Computed values

[HSE06+D3(BJ)] ZnIn2S4, neutral S vacancy (next to 3 Zn) in a sheet, 28-atom cell (remark: doubtful: a hybrid seldom loses a moment, so this one has probably kept a false state from its start): calculated largest energy gap near the Fermi level = 1.983 eV, calculated energy of the lowest unoccupied state relative to the highest occupied state = 0.000 eV, M_tot per cell = 0.000 μB, maximum local spin moment = 0.000 μB
[HSE06] tetragonal Mg2HgZnSe4 in I-42m, beryllium at the magnesium position (BeMg), 1 in 8: calculated largest energy gap near the Fermi level = 2.130 eV, calculated energy of the lowest unoccupied state relative to the highest occupied state = 2.130 eV
[HISS] karrooite (MgTi2O5): calculated largest energy gap near the Fermi level = 5.285 eV, calculated energy of the lowest unoccupied state relative to the highest occupied state = 5.285 eV; vs lab value: band gap = 3.6 eV (298 K)
[HSE06] CsZn2BO3Cl2 in R32: calculated largest energy gap near the Fermi level = 5.571 eV, calculated energy of the lowest unoccupied state relative to the highest occupied state = 5.571 eV
[HSE06] triclinic Cs2SnHg2Te4 in P-1: calculated largest energy gap near the Fermi level = 0.687 eV, calculated energy of the lowest unoccupied state relative to the highest occupied state = 0.687 eV
[HSE06] rhombohedral In3Ga4P7 in R3m, silicon at the phosphorus position (SiP) (site 4 of 7), 14.3% Si: calculated largest energy gap near the Fermi level = 0.344 eV, calculated energy of the lowest unoccupied state relative to the highest occupied state = 0.000 eV
[HSE06] ZrSn3Se8 in P-1: calculated largest energy gap near the Fermi level = 0.370 eV, calculated energy of the lowest unoccupied state relative to the highest occupied state = 0.370 eV
[DD-RSH-CAM] monoclinic Tl5F3Br2 in C2/m: calculated largest energy gap near the Fermi level = 3.585 eV, calculated energy of the lowest unoccupied state relative to the highest occupied state = 3.585 eV
[DD-r²SCANH] Cs2PdI2Cl4 in I4/mmm, neutral I-on-Cl antisite, 36-atom cell: calculated largest energy gap near the Fermi level = 1.390 eV, calculated energy of the lowest unoccupied state relative to the highest occupied state = 1.390 eV
[HSE06] hexagonal Ga3P2As in P63mc, neutral arsenic vacancy (VAs), 36-atom cell (remark: doubtful): calculated largest energy gap near the Fermi level = 0.609 eV, M_tot per cell = 1 μB
[r2SCAN] monoclinic CdHg3Zn2Te6 in Pm, selenium at the tellurium position (SeTe) (site 3 of 6), 1 in 12: calculated largest energy gap near the Fermi level = 0.216 eV, calculated energy of the lowest unoccupied state relative to the highest occupied state = 0.216 eV
[HSE06] rhombohedral PbBi2S4 in R-3m, neutral bismuth vacancy (VBi), 28-atom cell: calculated largest energy gap near the Fermi level = 1.175 eV
[rVV10] 2H-WS2 in P63/mmc, gadolinium at the tungsten position (GdW), 1 in 8 (remark: doubtful): calculated largest energy gap near the Fermi level = 0.233 eV; vs lab value: undoped WS2 (2H, P63/mmc): band gap = 1.3 eV (indirect)
[r2SCAN] monoclinic Al5As4Sb in Cm, silicon at the arsenic position (SiAs) (site 2 of 4), 1 in 20: calculated largest energy gap near the Fermi level = 1.321 eV, calculated energy of the lowest unoccupied state relative to the highest occupied state = 0.000 eV
[HSE06] InGa4BP6 in P3m1, Ge substituting for P (site 5 of 6), 1 in 24 (remark: doubtful): calculated largest energy gap near the Fermi level = 0.678 eV
[HSE03] SbS2, selenium at the sulfur position (SeS) (next to 1 Sb) in a sheet, 1 in 20 (remark: doubtful: the cells may differ in a second way, such as a distortion that only some of them made, so their differences needn't come from the stated change): calculated largest energy gap near the Fermi level = 2.056 eV, calculated energy of the lowest unoccupied state relative to the highest occupied state = 2.056 eV
[HISS] Ba2YInSe5 in P21: calculated largest energy gap near the Fermi level = 2.446 eV, calculated energy of the lowest unoccupied state relative to the highest occupied state = 2.446 eV; vs lab value: Ba2YInSe5 (Cmc21): band gap = 2.31 eV (powder, diffuse reflectance)
[HSE06@PBE] Sb4SeTe5, neutral Te vacancy (site 2 of 3) in a sheet, 20-atom cell: calculated largest energy gap near the Fermi level = 0.421 eV, calculated energy of the lowest unoccupied state relative to the highest occupied state = 0.421 eV
[DD-RSH-CAM] orthorhombic RbKAuBi in Ama2, tellurium at the bismuth position (TeBi), 1 in 8: calculated largest energy gap near the Fermi level = 0.463 eV, M_tot per cell = 1 μB, maximum local spin moment = 0.087 μB
[TM] K2CuNiF6 in I4/mmm, Pb substituting for Cu, 1 in 4 (remark: doubtful: the moment doesn't fit the electron count, so bands are partly filled on this k-mesh): calculated largest energy gap near the Fermi level = 1.525 eV, calculated energy of the lowest unoccupied state relative to the highest occupied state = 0.000 eV
[HISS] trigonal Hf2ZrSnSe8 in P3m1: calculated largest energy gap near the Fermi level = 1.308 eV, calculated energy of the lowest unoccupied state relative to the highest occupied state = 1.308 eV
[HSE06] monoclinic In2AlSb3 in Cm, tin at the indium position (SnIn), 1 in 10: calculated largest energy gap near the Fermi level = 0.560 eV, calculated energy of the lowest unoccupied state relative to the highest occupied state = 0.000 eV
[DD-r²SCANH] monoclinic Ag2CO3, zinc at the carbon position (ZnC), 1 in 6: calculated largest energy gap near the Fermi level = 1.542 eV, calculated energy of the lowest unoccupied state relative to the highest occupied state = 0.215 eV; vs lab value: undoped Ag2CO3 (monoclinic, P21/m): band gap = 2.5 eV
[MGGAC] rhombohedral Ba2PrSbO6 in R-3, neutral praseodymium vacancy (VPr), 40-atom cell (remark: doubtful): calculated largest energy gap near the Fermi level = 1.362 eV
[SG4] orthorhombic Na2PdSe2 in Cmc21: calculated largest energy gap near the Fermi level = 0.656 eV, calculated energy of the lowest unoccupied state relative to the highest occupied state = 0.656 eV
[DD-RSH-CAM] In5AlAs6 in P31m: calculated largest energy gap near the Fermi level = 0.832 eV, calculated energy of the lowest unoccupied state relative to the highest occupied state = 0.832 eV
[M06] tetragonal Hg4SeTe3 in P-4m2 (remark: doubtful: the k-mesh, or the interpolation on it, may be too coarse): calculated largest energy gap near the Fermi level = 1.093 eV, calculated energy of the lowest unoccupied state relative to the highest occupied state = 1.093 eV
[r2SCAN] monoclinic MgZn2O3 in Cc: calculated largest energy gap near the Fermi level = 2.035 eV, calculated energy of the lowest unoccupied state relative to the highest occupied state = 2.035 eV; vs lab value: MgZn2O3 (alloy, P63mc): band gap = 3.99 eV (film, optical transmission)
[HSEsol] rhombohedral Ca3MnNiO6 in R-3c, neutral oxygen self-interstitial (O_{i}), 44-atom cell (remark: not the ground state): calculated largest energy gap near the Fermi level = 3.660 eV, calculated energy of the lowest unoccupied state relative to the highest occupied state = 3.660 eV, M_tot per cell = 20 μB, maximum local spin moment = 2.695 μB
[TPSSh] MnBiSe2I in C2/m, Hf substituting for Bi, 1 in 6 (remark: not the ground state): calculated largest energy gap near the Fermi level = 1.060 eV, M_tot per cell = 29 μB, maximum local spin moment = 4.509 μB
[WC] LaAgSeTe in R-3m: calculated largest energy gap near the Fermi level = 1.423 eV, calculated energy of the lowest unoccupied state relative to the highest occupied state = 1.423 eV
[HSE03] monoclinic Ba4Au2AsP in P2/m, silicon at the phosphorus position (SiP), 1 in 4 (remark: doubtful): calculated largest energy gap near the Fermi level = 0.631 eV, calculated energy of the lowest unoccupied state relative to the highest occupied state = 0.631 eV